WC-type NbN, external pressure of 6 GPa / PBEsol (remark: doubtful) / basal-plane Drude plasma energy ħω_p: 1.862 eV / bare c-axis plasma frequency ωp,c: 1.490 eV; vs observed: NbN (Fm-3m): plasma energy 7.17 eV (film, 295 K, Drude-Lorentz fit to published optical spectra), plasma energy 9.15 eV (film, Drude-Lorentz fit to a published dielectric function)
barium magnesium phosphide BaMg2P2 (P-3m1) / PBE+D3(BJ) / formation energy: -0.9 eV per atom